WS2, free-standing 2D crystal by PET-MAD-S 1.6 (machine-learned potential) (remark: doubtful: it includes the strain energy of another functional's geometry) -> E_form -0.92 eV/atom
TaNb2C3 [Cm] by DFT (PBE) -> volume 11.6 A^3/atom
CdZn3Se2Te2 [P3m1] by Stillinger-Weber (force field) -> volume 26.7 A^3/atom
MnFeNi [I4mm] by PET-OMat-S (machine-learned potential) -> G_Hill 59.18 GPa, Hill-averaged Young's modulus 147.3 GPa, elastic stiffness constant C11 218.3 GPa, elastic stiffness constant C12 -20.07 GPa, elastic stiffness constant C13 86.95 GPa, elastic stiffness constant C33 123.4 GPa [lab value: MnFeNi (alloy, Fm-3m): shear modulus = 76.1 GPa (293 K)]